Na3Sr3GaP4 (P63mc): theory against experiment

### Volume
| source | value | notes |
|---|---|---|
| r2SCAN meta-GGA | 25.54 Å³/atom | calculated |
| r2SCAN+rVV10 | 25.23 Å³/atom | calculated |
| experiment | 25.49 Å³/atom | diffraction |